Compound & Symmetry & System & Method & Remark & Result & lab value \\
\hline
Ni$_7$Ir & Fm-3m, No. 225 & Ru$_{\mathrm{Ir}}$ center, substituted fraction x = 1/4 & SOGGA & doubtful: it includes the strain energy of another functional's geometry & substitution energy 0.56 eV & - \\
Sc4TiIn5 & P4/mmm & (110) surface, 8.8 Å film & DFT (PBEsol) & doubtful: two programs disagree under PBEsol & magnetization M 0.04 Bohr magnetons per atom & - \\
AuKRbSb & P2$_1$/m, No. 11 & Ca$_{\mathrm{Rb}}$ center, substituted fraction x = 1/8 & SCAN+rVV10 & doubtful & total spin magnetic moment of the cell 0.002 μ_B; largest on-site spin moment 0.000 μ_B & - \\
GaTl$_2$Hf & Fmmm, No. 69 & - & DFT (PBEsol) & - & density of states within about 0.4 eV of the Fermi energy 0.394 states/eV per atom; arithmetic mean of the Voigt and Reuss shear moduli 37.78 GPa; VRH Young's modulus 98.58 GPa; ν$_{VRH}$ 0.305; longitudinal wave velocity of the polycrystalline aggregate 3.226 km/s; polycrystalline transverse sound velocity 1.710 km/s & - \\
chalcopyrite silver aluminum telluride & - & Ga$_{\mathrm{Al}}$ center, substituted fraction x = 1/8 & r²SCAN+D3(BJ)+SOC & doubtful: it includes the strain energy of another functional's geometry & substitution energy 0.37 eV & - \\
(110) Zn$_2$Mg$_3$Sr$_4$ surface & C2/m, No. 12 & film 12.8 angstroms in thickness & r2SCAN meta-GGA & - & work function φ 2.54 eV & - \\
FeMnCs$_2$C$_6$N$_6$ & I4/mmm, No. 139 & - & HSE06 hybrid DFT & - & largest on-site spin moment 0.964 μ_B & - \\
AmOCl (americium oxychloride) & P4/nmm, No. 129 & (100) facet, film 3.9 angstroms in thickness & HSE06 hybrid DFT & - & VBM depth below vacuum 6.15 eV & - \\
Ni2CuAl4 & I4/mmm & - & HSE06 hybrid DFT & - & V/N 13.5 Å³/atom & - \\
Al$_3$Rb$_2$ & I4/mmm, No. 139 & - & r2SCAN meta-GGA & - & ΔE$_f$ -0.01 eV/atom & - \\
ordered Ga$_{0.4}$Al$_{0.6}$N & C2/m, No. 12 & O$_{\mathrm{N}}$ center (site 2 of 3), substituted fraction x = 1/20 & DFT (PBEsol) & - & calculated width of the largest electronic gap close to E$_F$ 2.325 eV; calculated energy gap between occupied and unoccupied states 0.000 eV & Ga0.4Al0.6N (alloy, P63mc): band gap 5.0 eV (film, 10 K, band-edge photoluminescence peak) \\
(11-20) PbMnTeO$_6$ surface & P312, No. 149 & film 5.1 angstroms in thickness & DFT (PBEsol) & not the ground state & electron affinity (EA) 5.49 eV & - \\
Nb$_3$B$_2$ & P4/mbm, No. 127 & Pb$_{\mathrm{Nb}}$ center (12-fold site), dopant: Pb, 16.7% & PBEsol+DMFT & - & long-time d-shell moment in the paramagnet (maximum over sites) 0.071 μ_B; max. d-shell μ$_{inst}$ 1.703 μ_B & - \\
Ca$_6$GeO$_8$ & Fm-3m, No. 225 & O$_{\mathrm{i}}^{0}$ center, pure-element reservoirs, 30-atom supercell & SevenNet-0 (machine-learned potential) & - & defect formation enthalpy ΔH$_f$ 0.63 eV & - \\
CsLaPbF6 & P3 & neutral Li interstitial, 27-atom cell, from the pure elements & PET-OMat-S (machine-learned potential) & - & defect formation enthalpy ΔH$_f$ -0.25 eV & - \\
HgGa$_7$P$_4$As$_4$ & P1, No. 1 & closely spaced dopants & DFT (PBEsol) & - & pair interaction energy (negative = attractive) -0.139 eV & - \\